HSE06@PBE run on Sr3SnSe [#156] finished: calculated minimum direct band gap = 1.042 eV
HSE06 run on stishovite (SiO2) [P42/mnm] finished: calculated minimum direct band gap = 7.303 eV; vs measured: optical gap 8.75 eV (single crystal, 290 K, optical absorption threshold)